compound  space group  case  measured  functional  remark  result
rhombohedral Zn2AuBa  No. 166  -  -  MACE-MPA-0 (machine-learned potential)  -  bulk modulus B0 39 GPa
CuTl3Sb2Te2  P-4m2  -  -  HISS  -  volume 34 Å³ per atom
WAgPtNi  I-4m2  -  -  LDA  -  volume 14 Å³ per atom
LaScGa2  P4/mmm  +1% uniaxial strain along [001]  -  LDA  -  density of states N(E) averaged over approximately EF ± 0.2 eV 0.595 states/eV per atom; average Fermi velocity 3.656 10⁵ m/s; energy relative to the unstrained structure 0.558 meV per atom; uniaxial tensile stress (negative in compression) 0.837 GPa
MgCdHgTe3  Imm2  -  -  PET-MAD-S 1.6 (machine-learned potential)  -  softest optical mode frequency at q = 0 (negative if unstable) 17.09 cm^-1; isotropic average of the lattice thermal conductivity tensor at room temperature 1.769 W/m-K; Tr(κL)/3 at room temperature with zero isotopic mass variance 1.789 W/m-K
tetragonal IrCrTa2  No. 123  -1.2% (001) biaxial strain  -  r2SCAN  -  density of states N(E) averaged over approximately EF ± 0.2 eV 0.631 states/eV per atom; average Fermi velocity 3.896 10⁵ m/s; energy relative to the unstrained structure 3.283 meV per atom; average in-plane stress (tensile positive) -2.773 GPa
orthorhombic K3F2Br  No. 71  uniaxial strain ε = +4.5% along [100]  -  HSE06  without LO-TO splitting  highest Γ-point phonon frequency 216 cm^-1
orthorhombic TaCa2RbO5  No. 71  -  -  PBEsol  -  volume 14 Å³ per atom
In4Ga3P3As4  R3m  -3% uniaxial strain along [0001]  -  r2SCAN  -  volume 24 Å³ per atom
Al3P2Sb  I-4m2  +2% uniaxial strain along [001], other dimensions held  -  PBEsol  -  calculated VBM–CBM gap 0.8 eV
orthorhombic NbCu3S2Te2  No. 35  -  -  r2SCAN  -  GH 25.35 GPa; Young's modulus (Voigt–Reuss–Hill average) 62.58 GPa; νH 0.234; longitudinal wave velocity of the polycrystalline aggregate 3.702 km/s; transverse wave speed cT in a polycrystalline solid 2.181 km/s
WC-type niobium(III) nitride  -  -3% (10-10) biaxial strain  unstrained NbN (P-6m2): volume 10.44 Å³/atom (diffraction)  r2SCAN  -  volume 10 Å³ per atom
orthorhombic AlPt2Sc3  No. 71  -1% (001) biaxial strain  -  PBEsol  -  volume 18 Å³ per atom
hexagonal KGeP  No. 186  -  -  PBEsol  -  formation enthalpy -0.3 eV/atom
TiSn2  Fddd  -  -  PET-OMAD-S (machine-learned potential)  -  volume 20 Å³ per atom
orthorhombic PdPtTa2  No. 65  biaxially strained by +1.5% in the (001) plane, cell otherwise fixed  -  PET-OMat-S (machine-learned potential)  without LO-TO splitting  highest Γ-point phonon frequency 175 cm^-1
cubic ordered Sc0.75In0.25N  No. 221  at 3 GPa  -  LDA  -  volume 11 Å³ per atom
orthorhombic Ga2InN2As  No. 44  -  -  PET-OMAD-S (machine-learned potential)  -  softest optical mode frequency at q = 0 (negative if unstable) 83.16 cm^-1
orthorhombic HfLi2K2Te4  No. 21  -  -  DD-RSH-CAM  -  calculated VBM–CBM gap 3.1 eV
Ba2AuN  R3m  -  -  evGW0@r²SCAN  -  calculated VBM–CBM gap 1.1 eV
monoclinic Al2AgCuMg2  No. 12  -  -  WC  -  density of states N(E) averaged over approximately EF ± 0.4 eV 0.270 states/eV per atom
monoclinic PbTl2I3Cl  No. 8  -  -  MVS  doubtful  directionally averaged hole effective mass (harmonic mean) 1.258 m_e
A7 elemental antimony  -  biaxially strained by +1% in the (11-20) plane, cell otherwise fixed  unstrained Sb (amorphous): band gap 0.1 eV  PBEsol  -  calculated VBM–CBM gap 0.0 eV
orthorhombic TiRu2HfO8  No. 35  -  -  HSE06  -  calculated VBM–CBM gap 0.0 eV
CrB-type nickel monoboride  -  -  formation enthalpy -46.4 kJ/mol, or -0.24 eV/atom (orthorhombic, 298 K)  TM  -  formation enthalpy -0.3 eV/atom
cubic ZnCa3O  No. 221  -  -  SevenNet-0 (machine-learned potential)  -  volume 23 Å³ per atom
tetragonal Ga3Ru2  No. 139  -  -  rev-vdW-DF2  doubtful  density of states N(E) averaged over approximately EF ± 0.2 eV 0.426 states/eV per atom
monoclinic CdMg5S6  No. 12  -  -  r2SCAN  without LO-TO splitting  highest Γ-point phonon frequency 338 cm^-1
cubic InSr3O  No. 221  +1% (001) biaxial strain  -  PBEsol  -  volume 27 Å³ per atom
orthorhombic MoTi3  No. 74  -  -  HSEsol  -  density of states N(E) averaged over approximately EF ± 0.4 eV 0.729 states/eV per atom
tetragonal HgNi2Sc3  No. 123  -  -  r2SCAN  without LO-TO splitting  highest Γ-point phonon frequency 252 cm^-1
alpha-As2Te3  C2/m  -4.5% uniaxial strain along [001], other dimensions held  -  LDA  -  energy relative to the unstrained structure 11.84 meV per atom; uniaxial tensile stress (negative in compression) -3.050 GPa